* Li2ClF [P4/mmm], +3% uniaxial strain along [100]: revTPSS atomic volume 13.2 Å^3/atom
* ordered Ba0.5Sr0.5ZrO3 [Amm2], -1.5% uniaxial strain along [010]: DFT (PBEsol) atomic volume 14.3 Å^3/atom
* Ge2TaSbTe5 [P3m1]: rev-vdW-DF2 atomic volume 28.5 Å^3/atom
* PdIn [Pm-3m], -0.5% uniaxial strain along [001]: PET-MAD-S 1.6 (machine-learned potential) atomic volume 17.5 Å^3/atom
* ordered Sn0.5Si0.5O2 [Cmmm], +1.2% biaxial strain in the (010) plane: MACE-MPA-0 (machine-learned potential) atomic volume 10.4 Å^3/atom
* LiBaBi [P-6m2]: MS2 atomic volume 33.2 Å^3/atom
* Ta6CN2 [P312]: PET-MAD-S 1.6 (machine-learned potential) atomic volume 13.5 Å^3/atom
* Ga2B3N3P2 [Cm]: PET-OMat-S (machine-learned potential) atomic volume 10.5 Å^3/atom
* Al2Ti [Fm-3m]: DFT (PBE) atomic volume 20.0 Å^3/atom [measured: Al2Ti (Cmmm): volume = 16.09 Å³/atom (diffraction)]
* TaNbO5 [P2/m]: DFT (PBEsol) atomic volume 17.2 Å^3/atom
* Y2O3 [P-421c]: DFT (PBE) atomic volume 18.1 Å^3/atom [measured: Y2O3 (Ia-3): volume = 14.87 Å³/atom (diffraction)]
* GaAl2P3 [I-4m2]: DFT (PBEsol) atomic volume 20.3 Å^3/atom
* B1 NbC, -0.8% biaxial strain in the (001) plane: SevenNet-0 (machine-learned potential) atomic volume 11.3 Å^3/atom [measured: unstrained NbC (Fm-3m): volume = 11.16 Å³/atom (diffraction)]
* rutile SnO2 [P42/mnm], +3% biaxial strain in the (001) plane: LAK atomic volume 12.9 Å^3/atom [measured: unstrained SnO2 (P42/mnm): volume = 11.91 Å³/atom (diffraction)]
* B3PAs2 [Imm2]: PET-MAD-S 1.6 (machine-learned potential) atomic volume 13.0 Å^3/atom
* ordered Ge0.25Si0.75O2 [C2], +1.6% uniaxial strain along [010]: rigid-ion Morse (force field) atomic volume 14.8 Å^3/atom